When In2PbC (P63/mmc, No. 194) is calculated with HISS, the volume per atom is 20.4 Å^3/atom. We ran r²SCAN on Sc6AlGaO (I-4m2, No. 119) and found that its N(E) within ~0.4 eV of E_F is 0.972 states/eV per atom. We ran DFT-LDA on AgPdSn (F-43m, No. 216) and found that its minimum optical phonon frequency ω_min at the Γ point (imaginary modes negative) is 136.8 cm⁻¹. We ran HSE on V3W2Al (P4/mmm, No. 123) and found that its elastic tensor component C33 is 347.2 GPa, its elastic tensor component C44 is 76.90 GPa, its VRH Poisson's ratio is 0.327, its longitudinal sound velocity v_l (polycrystalline) is 5.626 km s⁻¹, its transverse wave speed c_T in a polycrystalline solid is 2.855 km s⁻¹ and its Debye characteristic temperature from elastic data is 392.9 K. We ran LDA (VWN) on GaSnBi2 (Fm-3m, No. 225) and found that its N(E) within ~0.2 eV of E_F is 0.662 states/eV per atom. We ran r²SCAN on BaAgAsO4 (P-42c, No. 112) and found that its calculated density is 4.308 g/cm^3, its mean nearest-neighbor separation is 1.926 Å, its cell length a is 5.751 Å, its cell length c is 8.953 Å and its average of the 4 shortest interatomic distances from the As site is 1.703 Å. We ran DFT-LDA on VTi5C6 (C2/m, No. 12) and found that its calculated bandgap energy is 0.00 eV. When TiCoCuZn (F-43m, No. 216) is calculated with PBEsol+DMFT, the max. long-lived d moment (PM state) is 0.503 Bohr magnetons, the maximum equal-time d-shell moment is 1.660 Bohr magnetons and the quasiparticle mass enhancement factor m*/m_b is 1.615. When delta-TiH2 ([110] axis strained uniaxially by +2%) is calculated with r²SCAN (remark: doubtful: the cells may differ in a second way, such as a distortion that only some of them made, so their differences needn't come from the stated change; without LO-TO splitting), the highest Γ-point phonon frequency is 1405 cm⁻¹. We ran r²SCAN on Co5PtPdNi3 (Amm2, No. 38) and found that its volume per atom is 11.7 Å^3/atom. When Co3CuAl4 (P2/m) is calculated with MVS, the N(E) within ~0.2 eV of E_F is 0.539 states/eV per atom. We ran GGA-PBEsol on Fe2Ni12GaGe (I4/mmm, No. 139) and found that its N(E) within ~0.4 eV of E_F is 0.791 states/eV per atom, its spin polarization near E_F is -34.36 % and its largest on-site spin moment is 2.864 Bohr magnetons. When KScRu2O6 (P4/mmm, No. 123) is calculated with r²SCAN+rVV10, the calculated bandgap energy is 0.00 eV. When Pb2FeNbO6 (Fm-3m, No. 225) is calculated with r²SCAN (remark: not the ground state), the net spin moment is 0.50 μB per atom. We ran v2-sregTM on PdCoPt2 (P4/mmm, No. 123) and found that its calculated bandgap energy is 0.00 eV. When LaAg2Ga2 (I4/mmm, No. 139) is calculated with PET-OMat-S (machine-learned potential), the G_Hill is 25.17 GPa, the isotropic Young's modulus in the Voigt–Reuss–Hill (VRH) scheme is 67.54 GPa, the elastic tensor component C11 is 108.2 GPa, the elastic tensor component C12 is 42.64 GPa, the elastic tensor component C13 is 62.36 GPa and the elastic tensor component C33 is 89.56 GPa. When V6O (P-31m) is calculated with r²SCAN, the volume per atom is 12.4 Å^3/atom. We ran r²SCAN on YMnTiSn2 (I-4m2, No. 119) (remark: doubtful) and found that its formation energy is -0.42 eV atom⁻¹. When K2SrSb2O7 (I4/mmm) is calculated with GGA-PBEsol, the electron effective mass is 0.35 m0. When Bi2Se3 (R-3m) is measured, the volume is 28.38 Å³/atom (diffraction). When rhombohedral Bi2Se3 (R-3m, No. 166) is calculated with rev-vdW-DF2, the volume per atom is 29.0 Å^3/atom. When Al4B3P3As4 (R3m, No. 160) ([0001] axis strained uniaxially by +0.75%) is calculated with SCAN, the hole effective mass (harmonic mean over directions) is 0.297 m0. We ran r²SCAN+SOC on Ba2Zn2Sn (C2/c) and found that its N(E) within ~0.2 eV of E_F is 0.598 states/eV per atom. When MgCd2ZnTe4 (Pmm2) is calculated with HSE, the cell length a is 4.539 Å, the b-axis lattice constant is 9.106 Å, the cell length c is 6.432 Å, the calculated density is 5.153 g/cm^3 and the mean nearest-neighbor separation is 2.741 Å. When CaHfN2 (P4/nmm, No. 129) is calculated with GGA-PBEsol, the elastic tensor component C13 is 94.36 GPa, the elastic tensor component C33 is 200.7 GPa, the elastic tensor component C44 is 38.07 GPa and the VRH Poisson's ratio is 0.398. We ran r²SCAN on Fe2MnPd (Fm-3m, No. 225) (20 GPa) and found that its net spin moment is 2.41 μB per atom. When Sn4Hg2S3Te3 (Pm, No. 6) (3 GPa) is calculated with GGA-PBEsol, the volume per atom is 27.0 Å^3/atom. We ran GGA-PBEsol on Sr2Ag2CuO2Se2 (I4/mmm, No. 139) and found that its formation energy is -1.31 eV atom⁻¹. When Pt5Ge (Cmmm) is calculated with GGA-PBEsol, the N(E) within ~0.2 eV of E_F is 0.898 states/eV per atom. We ran r²SCAN-L on CuTe (P4/nmm, No. 129) and found that its N(E) within ~0.2 eV of E_F is 0.598 states/eV per atom and its mean Fermi speed is 5.118 10⁵ m/s. When Cs3K3H4F2 (C2, No. 5) is calculated with DFT-LDA (remark: doubtful: it includes the strain energy of another functional's geometry), the formation energy is -1.12 eV atom⁻¹. When Ca3Ag3SbP2 (P-6, No. 174) (constrained to the Ca3Ag3AsP2 lattice) is calculated with r²SCAN, the minimum optical phonon frequency ω_min at the Γ point (imaginary modes negative) is 70.11 cm⁻¹. We ran r²SCAN on LaIr2Zn2 (I4/mmm) and found that its N(E) within ~0.2 eV of E_F is 0.498 states/eV per atom.